First-principles data

formula; space group; system; theory; result; expt.
HfGa2Al3; No. 115; -; r²SCAN; "lattice parameter a 4.018 angstrom; cell parameter along the c axis 6.596 angstrom; mass density 6.220 g/cm3; nearest-neighbor distance averaged over all atoms 2.623 angstrom"; -
AgCu5; No. 47; -; r²SCAN; "lattice parameter a 2.662 angstrom; b-axis length 3.436 angstrom; cell parameter along the c axis 8.180 angstrom; mass density 9.445 g/cm3; nearest-neighbor distance averaged over all atoms 2.534 angstrom"; -
MgZn5S2Se4; No. 8; -; r²SCAN; "lattice parameter a 20.60 angstrom; b-axis length 3.972 angstrom; cell parameter along the c axis 6.515 angstrom; mass density 4.555 g/cm3; nearest-neighbor distance averaged over all atoms 2.401 angstrom; β (conventional cell) 90.11 degrees"; -
InVO4; No. 63; -0.75% equibiaxial strain in (100); r²SCAN; "lattice parameter a 5.774 angstrom; b-axis length 8.459 angstrom; cell parameter along the c axis 6.595 angstrom; mass density 4.737 g/cm3; nearest-neighbor distance averaged over all atoms 1.776 angstrom; minimum first-shell distance around O 1.658 angstrom"; "InVO4 (Cmcm): a = 5.765, b = 8.542, c = 6.592 Å (on the paper's own axes); unstrained InVO4 (phase not stated): density = 4.61 g/cm³ (crystalline phase)"